At the r2SCAN level, Sr2CuGa (R3m) shows a volume of 33.4 Å³ per atom.
At the r²SCAN+rVV10 level, PbAlIO6 (P312, #149) shows a volume of 13.3 Å³ per atom.
At the r²SCAN+rVV10 level, PrAuTe2 (Pbcm, #57) shows a volume of 28.7 Å³ per atom.
At the r2SCAN level, CoRu3 (Pm-3m, #221) shows a volume of 12.8 Å³ per atom.
At the HSE06+D3 level, SnS2 (P21/c) shows a volume of 26.7 Å³ per atom.
At the HSE06 level, Ba2Hf7O16 (R-3) shows a volume of 12.9 Å³ per atom.
According to r2SCAN, NaTaB4 (P6/mmm, #191) has a volume of 10.2 Å³ per atom.
According to r2SCAN, Hf6C (R-3) has a volume of 20.1 Å³ per atom.
At the r2SCAN level, Mg3ZnO4 (Pm-3m) shows a volume of 9.4 Å³ per atom.
At the r²SCAN+rVV10 level, Th3Ge2 (P4/mbm) shows a volume of 26.3 Å³ per atom. Experimentally, it has a volume of 26.51 Å³/atom (diffraction).
According to r2SCAN, Ba6ThO8 (Fm-3m, #225) has a volume of 22.1 Å³ per atom.
At the BEEF-vdW level, Sm3AlS6 (Cmc21, #36) shows a volume of 24.5 Å³ per atom.